## ordered Sn<sub>0.5</sub>Si<sub>0.5</sub>O<sub>2</sub> in #216
SevenNet-l3i5 (machine-learned potential) results
remark: without LO-TO splitting
highest optical phonon frequency at Γ: 1042 1/cm

## 2H-WSe<sub>2</sub>, -1.2% biaxial strain in the (0001) plane
PET-OMat-S+D3(BJ) (machine-learned potential) results
remark: without LO-TO splitting
highest optical phonon frequency at Γ: 308 1/cm
measured: unstrained WSe2 (P63/mmc): highest zone-centre phonon = 310 cm⁻¹ (resonant Raman scattering)

## InAlO3 in Imma
SevenNet-0 (machine-learned potential) results
remark: without LO-TO splitting
highest optical phonon frequency at Γ: 677 1/cm

## Na<sub>2</sub>Pt in #194, +1.5% biaxial strain in the (10-10) plane
PBE results
remark: without LO-TO splitting
highest optical phonon frequency at Γ: 217 1/cm